{"compound": "amorphous Al2O3 with 7.2 OH per nm²", "system": "reaction [C2H5O]* + MoOCl4 → Cl* + [C2H5O]MoOCl3 at a full inhibitor layer of ethanol (bound by EtOH + OH* → C2H5O* + H2O; 5.4 per nm²), less one molecule per cell,, 1.11 nm² cell", "method": "HSE06-D3(BJ)//r2SCAN+rVV10", "remark": "not checked against measurements; an unconfirmed saddle; one patch of a glass that a learned potential made; the slab has a lower form", "transition-state energy (relative to the separated reactants) [eV]": -0.36, "activation barrier (from the adsorbed state) [eV]": 0.44}
{"compound": "Si vacancy near the interface of SiO2 on 4H-SiC(11-20)", "system": "6.8 Å into the 4H-SiC from interface 2, at a site bonded to 4 C", "method": "DFT-HSE06", "remark": "one site in one model; this method missed its lab check", "isotropic C-13 hyperfine coupling of the atom with the most spin (charge state -1) [MHz]": 44.2}
{"compound": "wurtzite Al0.67Sc0.33N with Zn on 18.8% of the cation sites and compensating vacancies on 6.25% of the N sites", "system": "stress-free, one quasi-random Al23Sc16Zn9N45 cell, uniform polarization reversal through the layered hexagonal structure", "method": "DFT-r2SCAN", "spontaneous polarization (half the charge switched along c) [μC/cm²]": 81.7}
{"compound": "B4 ZnO", "system": "Au dopant on a Zn site, charge 0, spin 1/2, about Cs symmetry, nucleus: O with 4 Zn at 1.98 to 2.00 Å, 3.02 Å from the atom with the most spin", "method": "DFT-HSE06", "net p spin on the atom (in its PAW sphere) [electrons]": 0.027}
{"compound": "methylated amorphous SiO2 (a model of SiOCH), with 2.8 Si-CH3 and 1.4 OH per nm²", "system": "reaction O-H* + MoCp2H2 → O-MoH2(C5H5)* + CpH (MoCp2H2 = bis(cyclopentadienyl)dihydridomolybdenum), 1.45 nm² cell, gas at 10 Pa", "method": "transition-state theory on optB88-vdW//r2SCAN+rVV10", "remark": "r2SCAN+rVV10 missed its lab check on sticking probabilities; one patch of a glass that a learned potential made; the slab may have a lower form", "log10 of the net rate per site in s⁻¹, ignoring competing reactions (150 °C)": -9.6, "log10 of the net rate per site in s⁻¹, ignoring competing reactions (250 °C)": -8.1, "log10 of the net rate per site in s⁻¹, ignoring competing reactions (350 °C)": -7.1, "log10 of the net rate per site in s⁻¹, ignoring competing reactions (450 °C)": -6.3}
{"compound": "monoclinic HfO₂", "space_group": "P2₁/c", "system": "N dopant on an O site, charge +2, spin 1/2, on the O site with 3 Hf at a mean 2.08 Å, about C1 symmetry, nucleus: Hf with 7 O at 2.03 to 2.26 Å, 3.09 Å from the atom with the most spin", "method": "DD-PBE0 on HSE06 geometries", "remark": "the isotropic part lacks core polarization", "isotropic ¹⁷⁷Hf hyperfine coupling a [MHz]": 24.9, "axial ¹⁷⁷Hf hyperfine coupling b (A∥ = a + 2b) [MHz]": 2.65}
{"compound": "ferroelectric o-phase (Pca21) Hf₀.₅Zr₀.₅O₂ (001) layer between two grounded C-terminated TaC (111) contacts", "system": "8 cation planes thick, ordered alloy, rock-salt TaC strained to fit the film, single domain, polarization counted from cubic fluorite", "method": "RPBE on r2SCAN+rVV10 geometries", "remark": "the same calculation in r2SCAN+rVV10 missed its lab check; an electrode reconstructed; an interface reacted; includes any change in the interface's bonding", "change in the electron barrier on polarization switching (pointing away from the electrode minus toward it) [eV]": -0.19}
{"compound": "Al5Mo", "space_group": "R-3c", "measured": "a = 4.951, c = 26.23 Å (diffraction)", "method": "DFT-PBEsol", "lattice constant a [Å]": 4.9119, "lattice constant c [Å]": 26.1461}